First-principles data

[v2-sregTM] PbSi4C5 (I-4): hole effective mass (harmonic mean over directions) = 1.106 m₀
[PET-OMat-S (machine-learned potential)] half-Heusler TiPdGe (remark: without LO-TO splitting): highest optical phonon frequency at Γ = 244 cm^-1
[RS-DDH+SOC] BiSeBr (bismuth selenide bromide) (P63mc): calculated minimum vertical band gap = 1.205 eV [lab value: BiSeBr (Pnma): smallest direct gap 1.54 eV (film, room-temperature photoluminescence peak)]
[PBEsol] CdZnHg2STe3 (Amm2), under biaxial strain of -0.8% in the (001) plane: strain energy = 0.574 meV per atom, mean in-plane stress σ_∥ (positive = tensile) = -0.383 GPa
[r2SCAN] wurtzite BeO (P63mc), +2% uniaxial strain along [1-100], other dimensions held (remark: without LO-TO splitting): highest optical phonon frequency at Γ = 883 cm^-1 [lab value: unstrained BeO (bromellite, P63mc): highest zone-centre phonon 1097 cm⁻¹ (Raman)]
[PBEsol] ZnSnO2 (I4mm) (remark: doubtful): low-frequency dielectric constant = 11
[SevenNet-0 (machine-learned potential)] PdIn2 (I4/mcm): B_0 = 78 GPa
[HSE06] CuYTe2 (I-42d): calculated minimum vertical band gap = 2.233 eV
[HISS] La2MgZnN (P4/mmm), at 3 gigapascals: frequency of the lowest Γ-point optical mode (negative values denote imaginary frequencies) = -88.17 cm^-1
[TPSSh] C2BiO3 (C2/m), -2.4% biaxial strain in the (100) plane, other dimensions held: calculated minimum vertical band gap = 3.390 eV
[LDA] Sr5CaO6 (C2/m) (remark: doubtful: it includes the strain energy of another functional's geometry): enthalpy of formation = -3.1 eV atom⁻¹
[r2SCAN] Ruddlesden-Popper Ba2ZrO4 (I4/mmm): calculated VBM–CBM gap = 3.6 eV
[HSE06] Hf2Ti2CN3 (P4mm): calculated VBM–CBM gap = 0.0 eV
[PBEsol] RuCo2Ni2 (R-3m), under biaxial strain of +1.6% in the (0001) plane: frequency of the lowest Γ-point optical mode (negative values denote imaginary frequencies) = 88.10 cm^-1
[PBEsol] CaZn3Te4 (Pm): electron effective mass m* = 0.10 m₀
[r2SCAN] ordered Ta0.5Nb0.5W (Pm): total EPC strength λ = 0.423, electronic MFP λ_e (T = 300 K) = 10.04 nm
[r2SCAN] Mg3Ca (Fm-3m): total EPC strength λ = 0.279, electronic MFP λ_e (T = 300 K) = 13.03 nm
[LDA] Ag2HgGaF6 (C2/m): density of states within about 0.2 eV of the Fermi energy = 0.231 states/eV per atom
[PET-OMAD-S (machine-learned potential)] Cu2Pt3 (P-3m1): mean atomic volume = 15 A^3/atom
[MS0] Hg3Cu (Pm-3m): mean atomic volume = 19 A^3/atom
[PBEsol] MgCu4Zn2Ga (P4/mmm) (remark: without LO-TO splitting): highest optical phonon frequency at Γ = 296 cm^-1
[r2SCAN] ZnAlAsS (R3m), +2% biaxial strain in the (10-10) plane: strain energy = 7.649 meV per atom, mean in-plane stress σ_∥ (positive = tensile) = 2.823 GPa
[LDA] MnCo2Sn (Fm-3m) (remark: without LO-TO splitting): highest optical phonon frequency at Γ = 255 cm^-1
[PBEsol] LiCaZn4Ga2Al2 (C222): density of states within about 0.4 eV of the Fermi energy = 0.359 states/eV per atom, ω_max(Γ) of the simulation cell = 290.1 cm^-1
[HSE06] CsCdTlCl6 (P312), +1.5% biaxial strain in the (0001) plane: calculated minimum vertical band gap = 3.433 eV
[PBEsol] HgPb2Cl4 (C2/m), on the lattice of HgPb2Br4: frequency of the lowest Γ-point optical mode (negative values denote imaginary frequencies) = 10.20 cm^-1
[HSE06] hcp hafnium metal (remark: without LO-TO splitting): highest optical phonon frequency at Γ = 97 cm^-1
[PBEsol] Be3Cd3S5Se (P3m1): low-frequency dielectric constant = 9
[PET-OMAD-S (machine-learned potential)] AgAlSiO4 (I-4): stiffness matrix element C44 = 37.94 GPa, ν_VRH = 0.324, longitudinal sound speed in the polycrystalline material = 5.455 km/s, transverse sound velocity v_t of the polycrystalline aggregate = 2.784 km/s, Debye temperature from elastic constants = 392.1 K
[r2SCAN] PtGaAl2 (Cmcm): mean atomic volume = 16 A^3/atom
[rev-vdW-DF2] MgZrSb (P4/nmm): enthalpy of formation = -0.6 eV atom⁻¹
[r²SCANh] Sr4Zr3PbO12 (Im-3m): calculated VBM–CBM gap = 4.2 eV